First-principles data

[PBEsol] V3FeAl2C2 in P3m1: cell volume per atom = 11 Å3/atom
[GAM] Sr2Au2InGa5 in C2, using the Sr2Zn2InGa5 cell parameters: density of states within about 0.2 eV of the Fermi energy = 0.402 states/eV per atom
[GW (G₀W₀@HSE06)] stannite-type Cu2HgSnS4, at p = 6 GPa: computed direct band gap = 0.554 eV, median optical excitation energy = 4.547 eV; vs measured: Cu2HgSnS4 (I-42m) at ambient pressure: band gap = 0.83 eV (powder, UV/Vis/NIR diffuse reflectance)
[LDA] palladosilicide (Pd2Si), (11-20) in-plane biaxial strain of -1%: density of states within about 0.2 eV of the Fermi energy = 0.206 states/eV per atom
[PBEsol] Pt2TiTeSe5 in Cm: bulk modulus B = 42 GPa
[r2SCAN] YRuZn4 in F-43m: cell volume per atom = 15 Å3/atom
[r2SCAN] La3Ni2S6 in I4/mmm, (001) in-plane biaxial strain of +1.2%: lattice constant a = 4.694 Å, lattice parameter c = 22.29 Å, mass per unit volume = 4.911 g/cm3, mean distance to the closest neighbouring atom = 2.587 Å, distance from nickel to the closest atom in its first coordination shell = 2.375 Å, maximum first-shell Ni–neighbour separation r_max = 2.375 Å
[MACE-MPA-0 (machine-learned potential)] LiTaO2 in P3m1, 25% unlike-species pairs, P3m1 ordering: cell volume per atom = 10 Å3/atom
[MACE-MPA-0 (machine-learned potential)] Ni3Ag6In2 in C2/m (remark: without LO-TO splitting): top zone-centre optical mode = 168 cm^-1
[PBEsol+U] EuCo4Sb3 in P4/mmm: total magnetic moment per atom = 0.9 Bohr magnetons per atom
[PBEsol] rutile MgF2 in P42/mnm, +3% biaxial strain in the (110) plane: static εr = 6; vs measured: unstrained MgF2 (P42/mnm): static permittivity = 5.5
[PBEsol] BaSrMgGa2Sb4 in Cm, using the BaSrMgGa2As4 cell parameters: density of states within about 0.2 eV of the Fermi energy = 0.330 states/eV per atom
[SOGGA] C10H22MnN4O16P4 in P-1, at p = 7.5 GPa: total magnetic moment per atom = 0.1 Bohr magnetons per atom
[PBEsol] Mg2Hg3Te5 in I-4m2, +0.8% biaxial strain in the (001) plane: cell volume per atom = 34 Å3/atom
[r2SCAN] Cu3TaS3Te in R3m: VRH shear modulus G = 26.85 GPa, VRH Young's modulus = 66.42 GPa, elastic modulus C11 = 72.37 GPa, elastic modulus C12 = 20.19 GPa, elastic modulus C13 = 29.96 GPa
[WC] hcp Ga in P6_3/mmc: computed VBM–CBM gap = 0.0 eV; vs measured: Ga (Cmce): band gap = 0 eV (a metal, no gap)
[TASK] MgCdZn2S4 in R3m: orientationally averaged effective hole mass (harmonic average) = 0.680 m0
[evGW0@r2SCAN] Ba2ZnO3 in Immm, +2% uniaxial strain along [100]: computed direct band gap = 2.061 eV
[GW (G₀W₀@PBEsol)] PtGa in Pm-3m: density of states within about 0.2 eV of the Fermi energy = 0.424 states/eV per atom, average Fermi velocity = 8.261 10⁵ m/s
[r2SCAN] Al4Fe2IrRh in P4/mmm, using the Ti4Fe2IrRh cell parameters: total magnetic moment per atom = 0.2 Bohr magnetons per atom
[PBEsol] Rb2MgCdF6 in Fm-3m, (001) in-plane biaxial strain of +1%: cell volume per atom = 15 Å3/atom
[TM] TiSHCl in R3m, (0001) in-plane biaxial strain of -0.8%: orientationally averaged effective hole mass (harmonic average) = 1.021 m0
[PBEsol] Ti8Co7Ir in I4/mmm: cell volume per atom = 13 Å3/atom
[r2SCAN] tetragonal scheelite BiVO4: computed VBM–CBM gap = 2.4 eV
[SevenNet-0 (machine-learned potential)] PuSi3 in P4/mmm: cell volume per atom = 16 Å3/atom
[PBEsol] PtIrNi2Al4 in Amm2: density of states within about 0.2 eV of the Fermi energy = 0.356 states/eV per atom
[PET-MAD-S 1.6 (machine-learned potential)] Zr4AlCdC2 in P-6m2: formation energy = -0.7 eV/atom
[MACE-MPA-0 (machine-learned potential)] Mn3Pt4Ni in Cmmm, +1.2% uniaxial strain along [100]: cell volume per atom = 15 Å3/atom
[optB86b-vdW] Re3Si in Fm-3m: computed VBM–CBM gap = 0.0 eV
[MACE-MPA-0 (machine-learned potential)] WRu5 in P-62m: elastic modulus C44 = 150.1 GPa, Poisson's ratio (Hill) = 0.294, isotropic aggregate VP = 6.717 km/s, speed of sound (shear waves, polycrystal) = 3.627 km/s, Debye temperature (elastic) = 495.8 K
[vdW-DF-cx] KHg2Cl5 in Immm (remark: doubtful: it relaxed to a cell whose proportions differ from the given one's by over 8%): formation energy = -1.2 eV/atom
[HSE06] Ba4Sr3MgGe4 in Pm, +2.25% biaxial strain in the (001) plane: lattice constant a = 8.708 Å, b = 5.241 Å, lattice parameter c = 9.331 Å, mass per unit volume = 4.396 g/cm3, mean distance to the closest neighbouring atom = 3.217 Å, distance from germanium to the closest atom in its first coordination shell = 2.936 Å